{"compound": "monoclinic Na2ThSnS4", "space_group": "P2/m", "method": "vdW-DF-cx", "conduction-band effective mass [m₀]": 0.99}
{"compound": "SC16 GaAs", "space_group": "Pa-3", "method": "HSE06 hybrid DFT", "remark": "doubtful: it includes the strain energy of another functional's geometry", "energy difference ΔE with respect to the zincblende phase [meV atom⁻¹]": 165.7}
{"compound": "monoclinic WTiN", "space_group": "P2/m", "method": "DFT (PBEsol)", "lowest optical phonon frequency at Γ (imaginary shown as negative) [1/cm]": 115.5}
{"compound": "LiZnPO4", "space_group": "I-4", "system": "-1% uniaxial strain along [100]", "expt.": "unstrained LiZnPO4 (Cc): volume 11.97 Å³/atom (diffraction)", "method": "MACE-MPA-0 (machine-learned potential)", "mean atomic volume [Å3/atom]": 12.4}
{"compound": "orthorhombic strontium hafnate (SrHfO3)", "space_group": "Cmcm", "expt.": "SrHfO3 (Pnma): band gap 6.1 eV (film, spectroscopic ellipsometry)", "method": "HSE06 hybrid DFT", "calculated smallest direct gap [eV]": 4.815}
{"compound": "Fe2CuAl3", "space_group": "P4/mmm", "method": "PET-OMat-S (machine-learned potential)", "lowest optical phonon frequency at Γ (imaginary shown as negative) [1/cm]": 140.6}
{"compound": "tetragonal AlTlSb2", "space_group": "I-42d", "method": "PET-MAD-S 1.6 (machine-learned potential)", "remark": "without LO-TO splitting", "highest Γ-point phonon frequency [1/cm]": 307}
{"compound": "ZnPd2Cu", "space_group": "Fm-3m", "system": "+1.6% biaxial strain in the (110) plane", "method": "r²SCAN+SOC", "mean atomic volume [Å3/atom]": 13.8}
{"compound": "Ca2SeTe", "space_group": "R-3m", "method": "DFT (PBEsol)", "static εr": 12.5}
{"compound": "tetragonal HfScCu", "space_group": "I4mm", "system": "constrained to the HfTiCu lattice", "method": "AM05+SOC", "near-Fermi-level density of states (DOS, window half-width ≈ 0.2 eV) [states/eV per atom]": 1.247, "Fermi-surface average of vF [10⁵ m/s]": 2.252}
{"compound": "monoclinic ordered Mg0.4Zn0.4Cd0.2O", "space_group": "Cm", "method": "DFT (PBEsol)", "harmonic average of the effective mass of holes over crystal directions [m₀]": 1.269, "G_VRH [GPa]": 35.98, "Young's modulus (Voigt–Reuss–Hill average) [GPa]": 98.44, "ω_max(Γ) of the simulation cell [1/cm]": 569.5, "mixing energy relative to Mg2Zn3O5 and Mg2Cd3O5 in the Imm2 structure [meV atom⁻¹]": 3.669, "ν_VRH": 0.368}
{"compound": "monoclinic Rb2PdAsP", "space_group": "P21/m", "method": "r2SCAN meta-GGA", "remark": "doubtful", "static εr": 11.0}
{"compound": "zincblende Si0.5Ge0.5", "method": "GFN1-xTB (tight binding)", "calculated smallest direct gap [eV]": 1.857}
{"compound": "tetragonal Sc3Pt2In", "space_group": "P4/mmm", "method": "vdW-DF-C09", "ΔEf [eV per atom]": -1.01}
{"compound": "monoclinic In4BAs2PSb2", "space_group": "Cm", "system": "(001) biaxial strain, ε = -2.4%", "method": "r²SCAN+D3(BJ)-ATM", "mean atomic volume [Å3/atom]": 25.7}
{"compound": "rhombohedral Sb2GaP3", "space_group": "R3", "system": "constrained to the In2GaP3 lattice", "method": "HSE06 hybrid DFT", "near-Fermi-level density of states (DOS, window half-width ≈ 0.4 eV) [states/eV per atom]": 0.353}
{"compound": "orthorhombic PbSi4C", "space_group": "Imm2", "system": "under uniaxial strain of -3.6% in the [010] direction, other dimensions fixed", "method": "DFT (PBEsol)", "remark": "without LO-TO splitting", "highest Γ-point phonon frequency [1/cm]": 651}
{"compound": "tetragonal Sr2Ir2GaGe", "space_group": "P4mm", "method": "r2SCAN meta-GGA", "mean atomic volume [Å3/atom]": 23.3}
{"compound": "trigonal GeSi2", "space_group": "P-3m1", "system": "(0001) biaxial strain, ε = -0.5%", "method": "DFT (PBEsol)", "mean atomic volume [Å3/atom]": 20.7}
{"compound": "monoclinic calcium tungstate (CaWO4)", "space_group": "P2/c", "system": "(100) biaxial strain, ε = -1.6%", "method": "AM05", "calculated smallest direct gap [eV]": 3.557}
{"compound": "TaB", "space_group": "Cmcm", "method": "r2SCAN meta-GGA", "transverse sound velocity vt of the polycrystalline aggregate [km s⁻¹]": 4.011, "elastic-constant Debye temperature TD [K]": 588.1}
{"compound": "rhombohedral ordered In0.8Ga0.2As0.6Sb0.4", "space_group": "R3m", "method": "B3LYP", "calculated VBM–CBM gap [eV]": 0.35}
{"compound": "trigonal CsScCdI6", "space_group": "P312", "method": "PET-MAD-S 1.6 (machine-learned potential)", "bulk modulus B0 [GPa]": 12}
{"compound": "tetragonal Sr2PtH4", "space_group": "I4/mmm", "system": "(001) biaxial strain, ε = +1%", "method": "LDA+SOC", "energy difference ΔE with respect to the unstrained lattice [meV atom⁻¹]": 0.892, "average in-plane stress (σxx + σyy)/2 (tensile > 0) [GPa]": 1.047}